* Mo3Co4Ni5 (P4/mmm), -2.25% uniaxial strain along [110]: WC DOS near EF (about ±0.4 eV) 1.273 states/eV per atom
* Si2GeSn (Pmm2), +1.5% biaxial strain in the (001) plane: r2SCAN meta-GGA strain energy 4.248 meV atom⁻¹, mean in-plane stress σ∥ (positive = tensile) 1.903 GPa
* TaCu₃ (P6̄m2): GGA-PBEsol lowest zone-center optical phonon frequency (negative if imaginary) 73.38 1/cm
* K₃SbO₄ (P4̄3n), -1.5% biaxial strain in the (001) plane: r2SCAN meta-GGA computed direct gap Eg,dir 3.398 eV
* TiSnSe₄O₁₂ (P1̄): r2SCAN meta-GGA me* 2.48 m0
* N (Pa3̄): r2SCAN+D3(BJ) 50th-percentile optical transition energy 12.15 eV
* MnBO₃ (R3̄c): r2SCAN meta-GGA computed electronic band gap 0.00 eV
* As2Se3 (C2/m), -1% uniaxial strain along [010]: PET-OMAD-S+D3(BJ) (machine-learned potential) volume 21.2 Å³ per atom; vs measured: unstrained As2Se3 (C2/m): volume 23.13 Å³/atom (diffraction)